{"compound": "Bi1 In1 Sn1", "space_group": "No. 8", "method": "hybrid DFT (HSE06)", "remark": "doubtful: it includes the strain energy of another functional's geometry", "energy of formation [eV/atom]": 0.10}
{"compound": "C1 Cd1 N2", "space_group": "No. 166", "method": "DFT-LDA", "remark": "doubtful", "hole mass (harmonic mean over directions) [m_e]": 0.812}
{"compound": "ordered MgS0.25Te0.75", "space_group": "No. 160", "method": "DFT (r2SCAN)", "bulk modulus [GPa]": 41}
{"compound": "Mo1 Nb7", "space_group": "No. 123", "system": "under biaxial strain of -0.75% in the (110) plane", "method": "vdW-DF-C09", "density of states within about 0.2 eV of the Fermi level [states/eV per atom]": 1.272}
{"compound": "Ga2 S1 Te2", "space_group": "No. 12", "system": "[001], [010] shear strain component = +2.4%", "method": "DFT-LDA", "mean electron mass [m_e]": 0.28}
{"compound": "Br2 I1 Sc1", "space_group": "No. 12", "system": "under biaxial strain of +2.4% in the (001) plane", "method": "PET-MAD-S 1.6+D3(BJ) (machine-learned potential)", "volume [Å³/atom]": 34.4}
{"compound": "UCu2Si2", "space_group": "P4/nmm", "method": "DFT (PBEsol)", "density [g/cm³]": 9.207, "mean distance to the nearest neighbour [Å]": 2.456, "lattice constant a [Å]": 3.992, "lattice constant c [Å]": 9.538, "mean distance from the Cu site to its first shell of neighbours [Å]": 2.345}
{"compound": "In1 Pd6 V1", "space_group": "No. 123", "system": "under an applied pressure of 5 GPa", "method": "rVV10", "density of states within about 0.2 eV of the Fermi level [states/eV per atom]": 0.581, "spin polarisation near the Fermi level [%]": 43.74, "largest spin moment on one atom [μB]": 0.555}
{"compound": "Pd1 Ta1", "space_group": "No. 166", "method": "DFT (PBEsol)", "density of states within about 0.2 eV of the Fermi level [states/eV per atom]": 0.829, "mean Fermi velocity [10⁵ m/s]": 5.016, "shear modulus (Hill average) [GPa]": 73.95, "Young's modulus (Hill average) [GPa]": 199.1, "energy relative to the P4/nmm structure [meV/atom]": 223.7, "Poisson's ratio (Hill average)": 0.346}
{"compound": "As2 Ca1 O8 Sn1", "space_group": "No. 12", "method": "HSEsol", "calculated smallest direct gap [eV]": 4.218}
{"compound": "Bi2 Cu2 In1", "space_group": "No. 11", "method": "PET-OMat-S (machine-learned potential)", "lowest optical phonon at the zone centre (negative if imaginary) [cm⁻¹]": 28.75}
{"compound": "Cd1 Ga1 Li1 Se4 Zn1", "space_group": "No. 82", "system": "under biaxial strain of +2.25% in the (110) plane", "method": "B1WC", "calculated band gap [eV]": 2.20}
{"compound": "Al1 Co2 Mo1", "space_group": "No. 225", "system": "moments aligned ↑↑↓↓", "method": "DFT (PBEsol)", "mean distance to the nearest neighbour [Å]": 2.518}
{"compound": "chalcopyrite-type CuPN2", "system": "under biaxial strain of +1.6% in the (100) plane, other dimensions fixed", "method": "hybrid DFT (HSE06)", "mean electron mass [m_e]": 0.38}
{"compound": "Co7 In1", "space_group": "No. 225", "method": "rSCAN", "net moment [μB/atom]": 1.47}
{"compound": "C1 Nb2", "space_group": "No. 62", "method": "DFT (r2SCAN)", "lattice constant a [Å]": 10.97, "lattice constant b [Å]": 3.092, "lattice constant c [Å]": 4.975, "density [g/cm³]": 7.787, "mean distance to the nearest neighbour [Å]": 2.179, "experimental value": "C1 Nb2 (hexagonal): density 7.8 g/cm³ (298 K)"}
{"compound": "Al1 Au1 Se2", "space_group": "No. 122", "method": "hybrid DFT (HSE06)", "mean electron mass [m_e]": 0.11}
{"compound": "Ba1 Li2 Se4 Si1", "space_group": "No. 121", "method": "HSEsol", "calculated smallest direct gap [eV]": 2.764, "experimental value": "band gap 2.47 eV (tetragonal)"}
{"compound": "2H-WTe2", "method": "HLE17", "median energy of the optical transitions [eV]": 3.185}
{"compound": "N", "space_group": "No. 20", "system": "under an applied pressure of 2 GPa", "method": "HSE06+D3", "calculated smallest direct gap [eV]": 9.391, "median energy of the optical transitions [eV]": 13.73, "experimental value": "N2 (Pa-3): optical gap 8.5 eV (film, 6 K, VUV absorption)"}
{"compound": "C18H12N4", "space_group": "No. 2", "system": "under an applied pressure of 1.5 GPa", "method": "DD-r2SCANH", "calculated smallest direct gap [eV]": 2.694}
{"compound": "Si1 Zr2", "space_group": "No. 139", "method": "HISS", "remark": "doubtful: it includes the strain energy of another functional's geometry", "energy relative to the I4/mcm structure [meV/atom]": 156.5}
{"compound": "hcp Cu", "system": "under biaxial strain of +4.5% in the (0001) plane", "method": "MACE-MPA-0 (machine-learned potential)", "lowest optical phonon at the zone centre (negative if imaginary) [cm⁻¹]": 117.6}
{"compound": "K2 O5 Sn2", "space_group": "No. 12", "method": "TPSS", "mean electron mass [m_e]": 0.35}